Simulation summary

| Formula | Space group | Case | Method | Remark | Result | experiment |
|---|---|---|---|---|---|---|
| C6H12S2 | P-1 | at 0.5 GPa | HSE06+D3 | - | calculated smallest direct gap 3.409 eV | - |
| C10H22MnN4O16P4 | P-1 | at 2.5 GPa | PBEsol+DMFT | - | largest lasting moment of a d shell in the paramagnet 4.854 μB; largest instantaneous moment of a d shell 4.868 μB | - |
| ordered Hf0.75Zr0.25N | Pm-3m | - | LDA (VWN) | - | density of states within about 0.2 eV of the Fermi level 0.314 states/eV per atom | - |
| ordered CuInSe1.75S0.25 | Imm2 | - | HSE06 hybrid DFT | - | calculated band gap 0.8 eV | - |
| orthorhombic-I zirconium oxide | Pbca | - | HSE06 hybrid DFT | - | calculated smallest direct gap 5.534 eV | ZrO2 (monoclinic, P21/c): smallest direct gap 5.3 eV (electron energy loss spectroscopy) |
| chromium titanium aluminum carbide | P63/mmc | - | r2SCAN meta-GGA | - | density of states within about 0.4 eV of the Fermi level 0.511 states/eV per atom; spin polarisation near the Fermi level 31.00 %; largest spin moment on one atom 1.528 μB | - |
| Mg3Pd4Ga2 | P-3m1 | +2.4% biaxial strain in the (0001) plane, other dimensions held | HSE06 hybrid DFT | doubtful | density of states within about 0.2 eV of the Fermi level 0.299 states/eV per atom; energy relative to the unstrained cell 14.18 meV/atom | - |
| D03 Mn3Ga | - | +3% biaxial strain in the (111) plane, other dimensions held | MACE-MPA-0 (machine-learned potential) | - | energy relative to the unstrained cell 22.41 meV/atom; mean in-plane stress, positive in tension 8.987 GPa | - |
| YSb2 | P4/nmm | - | PBEsol+U | - | calculated band gap 0.0 eV | - |
| Ga3AlBAs5 | R3m | - | r2SCAN meta-GGA | doubtful: the gap is so narrow that the bands may be inverted | electron effective mass 0.09 m_e | - |
| ordered YGa0.5Al0.5N2 | C2/m | - | r2SCAN meta-GGA | - | bulk modulus 196 GPa | - |
| Hf2Ni4ZnGa | P-3m1 | +0.8% uniaxial strain along [1-100] | DFT (PBEsol) | - | density of states within about 0.2 eV of the Fermi level 0.639 states/eV per atom; energy relative to the unstrained cell 0.398 meV/atom; uniaxial stress, positive in tension 1.333 GPa | - |
| Mg2Zn3S5 | Imm2 | -0.5% uniaxial strain along [010] | HSE06 hybrid DFT | - | calculated band gap 3.7 eV | - |
| ordered Mg0.5Cd0.5PbO2 | Pmm2 | - | TASK | - | hole mass (harmonic mean over directions) 0.914 m_e; median energy of the optical transitions 6.928 eV | - |
| MnNi6Cd | P4/mmm | - | DFT (PBEsol) | - | formation energy 0.0 eV/atom | - |
| Ag2CuAu9 | C2/m | +0.75% biaxial strain in the (100) plane | HSE06 hybrid DFT | - | volume 17 Å³/atom | - |
| Co2AuSn | P4/mmm | -1% biaxial strain in the (100) plane | LDA (VWN) | - | density of states within about 0.2 eV of the Fermi level 0.911 states/eV per atom; mean Fermi velocity 1.920 10⁵ m/s; spin polarisation near the Fermi level -62.79 %; largest spin moment on one atom 0.620 μB | - |
| BaSn2O3 | C2/c | - | MACE-MPA-0 (machine-learned potential) | - | lowest optical phonon at the zone centre (negative if imaginary) 22.67 cm⁻¹ | - |
| Mg3Zn3S2Se4 | Cm | - | HSE06 hybrid DFT | - | density 3.822 g/cm³; mean distance to the nearest neighbour 2.430 Å; lattice constant a 14.96 Å; lattice constant b 4.056 Å; lattice constant c 9.625 Å; β of the conventional cell 105.1 ° | - |
| TaHg5 | P4/mmm | - | DFT (PBEsol) | - | volume 21 Å³/atom | - |
| TaMnPd6 | P4/mmm | - | DFT (PBEsol) | - | lowest optical phonon at the zone centre (negative if imaginary) 111.3 cm⁻¹ | - |
| C5H3I2N | Fmm2 | +1.5% uniaxial strain along [100] | mTASK | - | calculated smallest direct gap 4.506 eV | - |
| chromium sulfide chloride | P3m1 | at 6 GPa | rev-vdW-DF2 | - | volume 17 Å³/atom | - |
| VBr2I | Ama2 | spins 90° spiral | rev-vdW-DF2 | - | mean distance to the nearest neighbour 2.579 Å | - |